Calculated properties

Within r2SCAN, Ti2MoRuN4 (P-6m2) is found to have a cell volume per atom of 9.9 Å3/atom.

Ni₄CoPtFe₂ (P4/mmm, no. 123) was studied in r2SCAN, where its E_f equals -0.16 eV/atom.

Within PET-OMat-S (machine-learned potential), Mg2ScNi9 (R-3m) (+2% biaxial strain in the (0001) plane) is found to have an elastic strain energy of 8.510 meV/atom and an average in-plane stress (tensile positive) of 5.085 GPa.

Within r2SCAN, Cs2MnF5 (P4/mmm) (+1% biaxial strain in the (001) plane) (remark: not the ground state) is found to have a largest local spin magnetic moment μ_spin of 3.303 μ_B.

Within r2SCAN, Ga₂CoFe₅ (Pbam, no. 55) is found to have a cell volume per atom of 12.1 Å3/atom.

BiSr₂I (P4/mmm, no. 123) was studied in PET-OMat-S (machine-learned potential), where its softest optical mode frequency at q = 0 (negative if unstable) equals 31.08 cm⁻¹.

Within HSE06@PBE, GeHf₅N₈ (F-43m, no. 216) is found to have a theoretical E_g (direct) of 1.872 eV.

Within r²SCAN0, AlCu₂BSe₄ (I-4, no. 82) is found to have a theoretical energy band gap of 3.54 eV.

PtPdFe3 (I4mm) was studied in HSE06, where its total magnetic moment per atom equals 1.93 μ_B/atom.

CoIrMo (P2₁/m, no. 11) was studied in MACE-MPA-0 (machine-learned potential), where its E_f equals -0.15 eV/atom.

Within HSE06, AuCu₅Co₄Hf₆ (Amm2, no. 38) is found to have a density of states within about 0.4 eV of the Fermi energy of 0.396 states/eV per atom.

ordered NaGaSe₀.₅Te₁.₅ (Fmm2, no. 42) was studied in PBEsol, where its conduction-band effective mass equals 0.23 m_0.

Within PBEsol+DMFT, CoMn (Pm-3m, no. 221) is found to have a highest long-lived on-site d-electron moment in the paramagnetic (PM) phase of 3.136 μ_B and a highest instantaneous on-site magnetic moment of the d electrons of 3.390 μ_B.

Within rMS-RPBEl, SnCuPd₂ (P4/mmm, no. 123) is found to have a density of states within about 0.2 eV of the Fermi energy of 0.383 states/eV per atom and an average Fermi velocity of 6.948 10⁵ m/s.

Experimentally, NiMn (Pm-3m) has a volume of 13.23 Å³/atom (diffraction). B2 NiMn (Pm-3m, no. 221) was studied in r2SCAN, where its cell volume per atom equals 12.5 Å3/atom.

ZnAlNO (Pmc21) was studied in LAK (remark: doubtful), where its directionally averaged hole effective mass (harmonic mean) equals 1.020 m_0.